Calculated properties

[GGA-PBEsol] TiIr2In [P4/mmm], neutral N interstitial, 32-atom cell: DOS near EF (about ±0.4 eV) = 0.427 states/eV per atom
[TPSS] monoclinic BCGa₂V₄ [#6]: DOS near EF (about ±0.4 eV) = 0.511 states/eV per atom
[r2SCAN meta-GGA] tetragonal Al₂Cu₄ScZn [#123], substitutional Sn on the Al site (8-fold site), 1/8 substitution: lattice parameter a = 4.191 Å, cell length c = 6.410 Å, average of the 8 shortest interatomic distances from the doping site = 2.656 Å, ΔV/V (per-atom volumes) = 1.796 %
[GGA-PBEsol] hexagonal O₈U₃(10-10), 17.6 Å slab: maximum atom-resolved spin moment = 0.722 μB
[optPBE-vdW] SrCaAg [I4mm]: lowest zone-center optical phonon frequency (negative if imaginary) = 75.34 cm-1
[r2SCAN meta-GGA] rhombohedral Au₂Pd(10-11) [#166], 3.7 Å slab: DOS near EF (about ±0.2 eV) = 0.615 states/eV per atom
[r2SCAN+D3(BJ)] trigonal Hf₃SSe₉Zr₂ [#156], neutral vacant Zr site (site 2 of 2), simulation box of 45 atoms (remark: doubtful: the moment doesn't fit the electron count, so bands are partly filled on this k-mesh): total magnetic moment per cell = 2.304 μB, maximum atom-resolved spin moment = 0.309 μB
[GGA-PBEsol] cubic BiNiZr(1 1 0) [#216], 6.6 Å slab: E_vac − EF = 4.02 eV
[DFT-LDA] cubic CrIrTi₂(1 1 0) [#225], 8.6 Å slab: E_vac − EF = 4.28 eV
[r2SCAN meta-GGA] trigonal Ge₂Hf₃SiTi₃ [#157]: lattice parameter a = 6.999 Å, cell length c = 3.709 Å
[r2SCAN meta-GGA] AlC₂Ta₃ MAX phase, substitutional Hg on the Al site, 12.5% Hg doping: lattice parameter a = 3.093 Å, cell length c = 19.28 Å, average of the 12 shortest interatomic distances from the doping site = 3.001 Å, ΔV/V (per-atom volumes) = 0.764 %
[r2SCAN+rVV10] cubic B₆Co₄O₁₃ [#217], substitutional Bi on the Co site, 1/8 substitution (remark: not the ground state): total magnetic moment per cell = 20 μB, maximum atom-resolved spin moment = 2.564 μB
[r2SCAN meta-GGA] orthorhombic Al₄Co₂Ru₃Ta [#38], neutral vacant Ru site (next to 4 Al, 2 Co, 4 Ru and 4 Ta), vs. pure elements, 40 atoms/cell (remark: doubtful): formation energy = 2.09 eV
[GGA-PBEsol] Pd₂SnTi, (110)-cut slab, t ≈ 9 Å, outermost Pd atoms replaced with Ni: E_vac − EF = 4.37 eV
[r2SCAN+D3(BJ)] monoclinic InTe [#12]: lattice parameter a = 18.41 Å, length of lattice vector b = 4.323 Å, cell length c = 11.05 Å
[HSEsol] monoclinic Cd₂HgS₅Zn₂(0 1 0) [#8], 7.9 Å slab: calculated lowest direct bandgap = 2.545 eV
[r2SCAN meta-GGA] monoclinic AgCuSb₂ [#6]: DOS near EF (about ±0.4 eV) = 0.421 states/eV per atom
[HSE06 hybrid DFT] tetragonal AgCl₂Li [#115], substitutional S on the Cl site, 1/16 substitution: lattice parameter a = 4.009 Å, cell length c = 5.881 Å, average of the 4 shortest interatomic distances from the doping site = 2.406 Å, ΔV/V (per-atom volumes) = -1.352 %
[optPBE-vdW] orthorhombic Pb₃S₂Se(1 0 0) [#71], 4.2 Å slab (remark: doubtful: it includes the strain energy of another functional's geometry): surface formation energy = 0.33 J/m²
[HSE06 hybrid DFT] trigonal Au₂Ca₂PSb [#156] (remark: doubtful: it includes the strain energy of another functional's geometry): ΔEf = -0.85 eV/atom
[GGA-PBEsol] Mn2Ge [P63/mmc], (10-10) surface, 14.2 Å film: calculated E_gap = 0.00 eV
[GGA-PBEsol] monoclinic Ga2S3 [Cc], Cd substituting for Ga (site 2 of 2), 1 in 12 (remark: doubtful): total magnetic moment per cell = 0.223 μB, maximum atom-resolved spin moment = 0.053 μB
[r2SCAN meta-GGA] hexagonal CoIn₈ [#189]: ΔEf = 0.04 eV/atom
[HSE12s] tetragonal AsTeU [#129]: DOS near EF (about ±0.2 eV) = 0.315 states/eV per atom, spin polarization near the Fermi level = 35.74 %, maximum atom-resolved spin moment = 2.010 μB; vs lab value: AsTeU (UGeTe type, I4/mmm): ordered moment = 1.6 μB (for U)
[HISS] tetragonal B₂V₃ [#127], substitutional Y on the vanadium site (12-fold site), 1/18 substitution: DOS near EF (about ±0.4 eV) = 0.317 states/eV per atom
[MACE-MPA-0 (machine-learned potential)] tetragonal ordered Sn₀.₃₇₅Si₀.₆₂₅ [#121], substitutional Sb on the Sn site (site 2 of 2), 1/15 substitution: substitution energy = 0.24 eV
[r2SCAN-L] Co2PtSi2 [P4/mbm], (100) surface, 16.5 Å film (remark: doubtful: it includes the strain energy of another functional's geometry): surface formation energy = 1.92 J/m²
[HSE06 hybrid DFT] LaCoSb2 [P4/nmm], (100) surface, 10.9 Å film: DOS near EF (about ±0.2 eV) = 0.256 states/eV per atom, spin polarization near the Fermi level = -10.01 %, maximum atom-resolved spin moment = 1.918 μB
[HSE06 hybrid DFT] orthorhombic Ge₄PbSi₁₀Sn [#38]: median energy of optical transitions = 4.259 eV, alloy formation enthalpy from the I-42m parent compounds SnGe₂Si₅ and PbGe₂Si₅ = 0.338 meV atom⁻¹
[LDA (VWN)] trigonal As₂Se₃ [#164], 2D slab, 3-layer-thick film (remark: doubtful: the k-points may have missed a band edge, or a crossing of bands): calculated E_gap = 0.50 eV; vs lab value: As2Se3 (P21/c): band gap = 1.99 eV (an indirect gap, at 10 K, by electroabsorption, on a single crystal)
[r2SCAN meta-GGA] Sr3MoO6 [R-3], neutral O vacancy (site 1 of 2), 40-atom cell, from the pure elements: formation energy = 5.41 eV
[r2SCAN meta-GGA] orthorhombic FO₂Ta [#74], substitutional Ti on the Ta site, 1/8 substitution: lattice parameter a = 5.602 Å, length of lattice vector b = 7.647 Å, cell length c = 5.612 Å, average of the 6 shortest interatomic distances from the doping site = 1.957 Å, ΔV/V (per-atom volumes) = -0.930 %